Simulation summary

Co2NiSi6 [P-3m1], (11-20) surface, 3.8 Å film by DFT-PBEsol → electronic density of states near the Fermi level (within about 0.2 eV) 0.500 states/eV per atom
ordered Zn0.5Cd0.5Se [P-4m2] by PBE+D3(BJ) → GH 15.40 GPa, polycrystalline Young's modulus (Hill) 39.46 GPa
monoclinic GaAlO3 [C2/m], (100) surface, 11.5 Å film by HSE06@PBE → electron affinity χ 2.93 eV
(10-10)-oriented Ru surface, film thickness 18.8 Å by PET-MAD-S 1.6 (machine-learned potential) → γ_surf 3.04 J m-2
(110)-oriented rock-salt BaTe surface, film thickness 9.8 Å by PET-OMAD-S+D3(BJ) (machine-learned potential) → γ_surf 0.70 J m-2
Ag1 Na2 Sn1 [P63/mmc] by DFT-PBE → lattice parameter along the a axis 4.868 angstrom, c-axis lattice parameter 10.41 angstrom, ρ 4.237 g/cm3, average nearest-neighbor distance ⟨dNN⟩ 3.054 angstrom, closest atom–atom distance 2.810 angstrom
(110)-oriented zinc-blende CdSe surface, film thickness 17.2 Å by BLYP+D3(BJ) → valence band maximum below the vacuum level 5.46 eV [measured: CdSe (phase not stated): ionisation energy 6.62 eV (single crystal, (110) face, 1x1 surface)]
(100)-oriented alpha-cristobalite-like CO2 surface [P41212], film thickness 8.1 Å by DFT-r2SCAN → calculated direct band gap 5.378 eV
ordered HfSnS1.5Se2.5 [Cm] by PBE+D3(BJ) → calculated Eg 0.47 eV
(010)-oriented C6 Hf1 Si3 Ti2 surface [Cm], film thickness 4.8 Å by DFT-PBEsol (remark: doubtful: the gap is so narrow that the bands may be crossed or inverted) → calculated Eg 0.04 eV
Al1 As1 Ga1 N1 [R3m], neutral As vacancy (V_As), vs. pure elements, 28 atoms/cell by DFT-PBE → formation enthalpy -0.52 eV
t-HfO2 by HSE06@PBE → calculated direct band gap 6.482 eV [measured: HfO2 (phase not stated): smallest direct gap 5.9 eV]
(11-20)-oriented Al1 Nb1 surface [P-6m2], film thickness 10.3 Å by DFT-PBE → calculated Eg 0.00 eV
B1 N1 [P-6m2], C dopant on a N site (C_N) (site 1 of 2), dopant: C, 12.5% by PBE0 → calculated largest spacing between adjacent energy levels near the Fermi level 2.645 eV, calculated electronic gap between occupied and empty levels 2.340 eV, M_tot per cell 1 Bohr magnetons, largest local magnetic moment (spin contribution) 0.236 Bohr magnetons [measured: undoped B1 N1 (P-6m2): optical gap 6.04 eV (deep-UV cryogenic micro-photoluminescence of the exciton)]
O6 Sn1 Ti2 [C2], neutral Li in an interstitial position (Li_i), supercell of 36 atoms by r²SCAN+D3(BJ)-ATM → M_tot per cell 1 Bohr magnetons, largest local magnetic moment (spin contribution) 0.101 Bohr magnetons
Be3 Cu1 [C2/m], neutral Be vacancy (V_Be) (site 1 of 3), supercell of 24 atoms, under copper-rich conditions by PET-OMat-S (machine-learned potential) → formation enthalpy 0.71 eV
(11-20)-oriented ordered In0.5Al0.5P0.5As0.5 surface [P3m1], film thickness 6.1 Å by PBE+D3 → calculated Eg 0.84 eV
Al1 As3 Ga2 [Cc] by DFT-r2SCAN → atomic volume 22.8 Å³ per atom
MnSb [P63/mmc], (11-20) surface, 8.0 Å film by DFT-PBEsol → net spin moment 1.60 μB per atom
rock-salt AgCl [Fm-3m], neutral interstitial Ag (Ag_i), supercell of 32 atoms, under silver-rich conditions by MACE-MPA-0+D3(BJ) (machine-learned potential) → formation enthalpy 1.22 eV
(100)-oriented Hf1 O4 Sn1 surface [P-421m], film thickness 9.7 Å by DFT-r2SCAN → valence band maximum below the vacuum level 8.22 eV
(010)-oriented Cu1 Ga1 S1 Se1 surface [Cc], film thickness 7.7 Å by DFT-HSE06 → calculated Eg 2.42 eV [measured: bulk Cu1 Ga1 S1 Se1 (I-42d): optical gap 1.92 eV (temperature not clearly stated, probably 77 K, absorption)]
ordered Ge2Sn0.5Si0.5N4 [R3m] by vdW-DF-C09 → atomic volume 10.5 Å³ per atom
Mo2 Ta1 W1 [P2/m] by LAK → electronic density of states near the Fermi level (within about 0.4 eV) 0.410 states/eV per atom